With r²SCAN+U, we obtain for LiNiO2 (C2/m) a ΔE_f of -1.5 eV/atom. Experimentally, LiNiO2 (R-3m) has a formation enthalpy of -593.2 kJ/mol (powder, 298 K, high-temperature oxide melt drop solution calorimetry). Calculations on PtAu2ZrO5 (Pnma) with r²SCAN yield a ΔE_f of -1.4 eV/atom.